DFT results

MgTaCu2 (space group Pmmm) / HSE06 (remark: without LO-TO splitting) / highest-frequency Γ mode without LO–TO splitting 254 cm-1
Cu3TaSe3Te (space group R3m) / r2SCAN+D3(BJ) / harmonic average of the effective mass of holes over crystal directions 0.546 mₑ
2H-TaSe2, +2.25% shear strain between [1-100] and [0001] / rev-vdW-DF2 (remark: without LO-TO splitting) / highest-frequency Γ mode without LO–TO splitting 259 cm-1
CuTi2SbP2 (space group Pmm2, orthorhombic) / PBEsol / electronic DOS in a window of about ±0.4 eV centered on the Fermi energy 0.698 states/eV per atom / highest Γ-point phonon frequency of the simulation cell 325.0 cm-1 / mixing energy relative to CuTi2Sb3 and CuTi2P3 in the P-4m2 structure 82.44 meV per atom
NiAu5Pd2 (space group C222, orthorhombic) / PET-OMat-S (machine-learned potential) / bulk elastic modulus 149 GPa
Ga2AlSb3 (space group P31m, trigonal) / PET-OMat-S (machine-learned potential) / ΔEf -0.1 eV atom⁻¹
Ta2Nb2CN (space group P3m1, trigonal), -1% biaxial strain in the (0001) plane / r2SCAN / electronic DOS in a window of about ±0.2 eV centered on the Fermi energy 0.384 states/eV per atom / E_strained − E_unstrained 4.118 meV per atom / mean in-plane normal stress in the tension-positive convention -4.858 GPa
ordered Ba0.5Ca0.5NiRuGe2 (space group C222, orthorhombic) / HSEsol / electronic DOS in a window of about ±0.4 eV centered on the Fermi energy 0.281 states/eV per atom / mixing energy relative to CaNiRuGe2 and BaNiRuGe2 in the I-4m2 structure 40.22 meV per atom
ordered PbGe3.5Si1.5 (space group P3m1, trigonal) / optB88-vdW / electronic DOS in a window of about ±0.4 eV centered on the Fermi energy 0.182 states/eV per atom
Au3Li (space group P4/mmm, tetragonal) / r2SCAN+SOC / cell volume per atom 16 Å³/atom; vs lab value: Au3Li (Pm-3m): volume = 15.68 Å³/atom (diffraction)
ZrTi2CuN (space group P4/mmm, tetragonal) / PBEsol / electronic DOS in a window of about ±0.4 eV centered on the Fermi energy 0.765 states/eV per atom / highest Γ-point phonon frequency of the simulation cell 693.0 cm-1
TiO (space group P-62m, hexagonal), -2.4% biaxial strain in the (10-10) plane / HSE06 / cell volume per atom 10 Å³/atom; vs lab value: unstrained TiO (Fm-3m): volume = 9.11 Å³/atom (diffraction)